First-principles data

CsBF4 (P4/nbm, tetragonal) / r2SCAN, of the electrons alone, at long wavelengths / RI: 1.374 / optical anisotropy Δn: 0.004 [observed: CsBF4 (barite type, Pnma): refractive index = 1.36 (at 589 nm, single value)]
InCl3 (P63/mcm, hexagonal), start: r²SCAN / G0W0 from r2SCAN / minimum direct band gap Eg (G0W0 on r2SCAN): 6.17 eV / minimum direct gap minus fundamental gap from G0W0 on top of r2SCAN: 0.08 eV
Hg2MoO2F4 (C2) / r2SCAN+rVV10 / density ρ: 7.06 g/cm³ / energy above the convex hull of competing phases: 32 meV per atom / crystal binding energy relative to isolated atoms: 3.81 eV/atom
Li3CaTaO5 (Cm, monoclinic) / r²SCAN / net spin moment: 0.00 μ_B/atom
YSc2Se3I3 (Pmmn, orthorhombic) / r2SCAN+rVV10, averaged at 300 K / direction-averaged hole mass: 0.61 m0
Ra2Pt (Fd-3m, cubic) / r²SCAN / V/N: 48.8 Å^3/atom
LiYSn (P63mc, hexagonal) / r²SCAN / density ρ: 5.10 g/cm³ / energy above the convex hull of competing phases: -83 meV per atom / crystal binding energy relative to isolated atoms: 3.74 eV/atom / electronic DOS g(EF): 0.17 per eV per atom
CaSnGeO5 (C2/c, monoclinic) / a calculation of effective masses (r2SCAN on HSE06's structure, without spin-orbit coupling) / direction-averaged hole mass: 3.68 m0 / DOS effective mass of electrons mde: 0.36 m0 / minimum directional electron effective mass: 0.35 m0 / largest principal value of the conduction-band effective mass tensor: 0.38 m0 / energy of the next band above the CBM at the same k-point, relative to the CBM: 2.78 eV / DOS effective mass md* for holes: 9.14 m0
NaCu2S2 (R-3m) / r²SCAN / density ρ: 3.96 g/cm³ / energy above the convex hull of competing phases: 58 meV per atom / crystal binding energy relative to isolated atoms: 3.54 eV/atom / electronic DOS g(EF): 0.30 per eV per atom
Li2YInO4 (I-4m2, tetragonal) / r²SCAN / density ρ: 5.00 g/cm³ / energy above the convex hull of competing phases: 37 meV per atom / crystal binding energy relative to isolated atoms: 5.15 eV/atom
CaPt2O4 (P42/mmc, tetragonal) / r²SCAN / rms Fermi velocity: 2.52 10⁵ m/s
2H-MoTe2 / r2SCAN+rVV10 / net spin moment: 0.00 μ_B/atom
InOI (Pmmn, orthorhombic) / HSE06 with spin-orbit coupling / HSE06 direct–fundamental gap difference including SOC: 0.13 eV / HSE06 energy gap without minus with spin-orbit interaction: 0.20 eV
ZrGeTe3Se (P21/m, monoclinic) / r²SCAN / density ρ: 5.46 g/cm³ / energy above the convex hull of competing phases: 26 meV per atom / crystal binding energy relative to isolated atoms: 3.83 eV/atom
BaH2S2 (R-3m, rhombohedral) / r²SCAN / formation energy from the elements: -1.04 eV/atom
NaAsS2 (C2/c), start: r²SCAN / GW (G0W0 from r2SCAN) / theoretical VBM–CBM gap: 2.47 eV [observed: NaAsS2 (P21/c): band gap = 2.23 eV]
HgSnP2Se6 (P-1, triclinic) / r2SCANh / V/N: 27.7 Å^3/atom
LuNiP (I41md, tetragonal) / r²SCAN / density ρ: 9.20 g/cm³ / energy above the convex hull of competing phases: 11 meV per atom / crystal binding energy relative to isolated atoms: 5.40 eV/atom / electronic DOS g(EF): 0.46 per eV per atom
CdSbS2Cl (Pnma) / HSE / net spin moment: 0.00 μ_B/atom
Ca3Pd4Tl4 (I-43m, cubic) / a learned potential, harmonic, on a structure that the potential relaxed and DFT didn't / minimum optical mode frequency at Γ from a machine-learning force field (MLFF, imaginary modes negative): 19 1/cm / highest Γ-point phonon frequency without LO-TO splitting (machine-learning potential): 237 1/cm / minimum phonon frequency over cell-doubling q-points with a machine-learned interatomic potential (negative values denote imaginary frequencies): -18 1/cm / imaginary soft-mode frequency from an ML potential (most negative value, 0 if none): -18 1/cm / phonon ω_max (MLIP): 237 1/cm
enargite-type Cu3PSe4 / r2SCAN+rVV10 / net spin moment: 0.00 μ_B/atom
Lu(SeO3)F (P21/m, monoclinic) / HSE / theoretical smallest direct gap: 5.64 eV / density ρ: 5.50 g/cm³ / energy above the convex hull of competing phases: -26 meV per atom
BaSi2As2 (P42mc, tetragonal) / r²SCAN / density ρ: 4.51 g/cm³ / crystal binding energy relative to isolated atoms: 4.07 eV/atom
Sr3As12P2 (P21/c, monoclinic) / r2SCAN+rVV10 / V/N: 25.6 Å^3/atom